AuLi2 (space group I4/mcm) was studied in PET-MAD-S 1.6 (machine-learned potential) (remark: without LO-TO splitting), where its ω_max(Γ) equals 358 cm-1.
Within PBE, Ni3Ta (space group Pmmn) (-3.6% uniaxial strain along [001], other dimensions held) is found to have a density of states N(E) averaged over approximately EF ± 0.2 eV of 0.602 states/eV per atom.
B2 FeV was studied in r2SCAN (remark: doubtful), where its density of states N(E) averaged over approximately EF ± 0.2 eV equals 0.892 states/eV per atom, its average Fermi velocity equals 3.688 10⁵ m/s, its spin polarization near EF equals 18.84 %, its Hill shear modulus equals 96.91 GPa, its Hill-averaged Young's modulus equals 226.3 GPa and its elastic stiffness c11 equals 238.2 GPa. When FeV (Pm-3m) is measured, the shear modulus is 65.6 GPa (ultrasonic pulse-echo).
Within PET-MAD-S 1.6 (machine-learned potential), Hg2NF (space group R3m) is found to have a ΔHf of 0.11 eV per atom.
GaBiO3 (space group R-3) was studied in PBEsol, where its volume per atom equals 14.4 A^3/atom.
Within r2SCAN, Ti2LuLaO6 (space group I-42m) is found to have a ΔHf of -3.39 eV per atom.
Within r2SCAN, PbAu2 (space group Fd-3m) (+1% biaxial strain in the (001) plane) is found to have a calculated VBM–CBM gap of 0.00 eV. In experiments on unstrained PbAu2 (Fd-3m), the band gap is 0 eV (a metal, no gap).
zinc-blende Si0.5Ge0.5 (space group F-43m) (+1.2% biaxial strain in the (110) plane) was studied in PBE, where its energy difference ΔE with respect to the unstrained lattice equals 3.409 meV/atom and its mean in-plane stress (negative in compression) equals 2.026 GPa.
VBGe2 (space group R3m) was studied in PET-OMat-S (machine-learned potential) (remark: without LO-TO splitting), where its ω_max(Γ) equals 503 cm-1.
Within PBEsol, cubic BaTiO3 (space group Pm-3m) is found to have an effective mass of electrons of 0.56 m₀. Experimentally, BaTiO3 (P4mm) has an electron mass of 6.5 m_e (n-type).
Within HSE06, an isolated sheet of PbO (lead(II) oxide) is found to have an E_vac − E_VBM of 5.29 eV.
beta-sodium disulfide (+1% biaxial strain in the (0001) plane, other dimensions held) was studied in PBE, where its calculated lowest direct bandgap equals 1.225 eV.